Computed values

Q: What does r²SCAN give for SnGeSe2 (space group R-3m) (+2% uniaxial strain along [11-20])?
A: The volume is 25 A^3/atom.

In experiments on C8H6O4 (P-1) at ambient pressure, the volume is 9.85 Å³/atom (298 K, diffraction).
Q: What does r2SCAN+rVV10 give for C8H6O4 (space group P-1, no. 2) (at 2 GPa)?
A: The volume is 8 A^3/atom.

Q: What does GGA-PBEsol give for Co2HfSi2 (space group I4/mmm) (+2% uniaxial strain along [110])?
A: The volume is 13 A^3/atom.

Q: What does MACE-MPA-0 (machine-learned potential) give for europium diselenide (space group I4/mmm, no. 139)?
A: The volume is 25 A^3/atom.

Q: What does LAK give for barium aluminum niobate (space group Fm-3m, no. 225) (remark: doubtful)?
A: The me* is 1.12 m_0.

Task: estimate the r2SCAN+rVV10 result for HfZrOsCo (space group F-43m, no. 216).
Answer: enthalpy of formation -0.5 eV/atom

Q: What does r²SCAN give for Mn2Pd5Co (space group P3m1, no. 156)?
A: The enthalpy of formation is -0.2 eV/atom.

Q: What does GGA-PBEsol give for CaPO3 (space group R-3, no. 148) (remark: without LO-TO splitting)?
A: The highest optical phonon frequency at Γ is 703 cm⁻¹.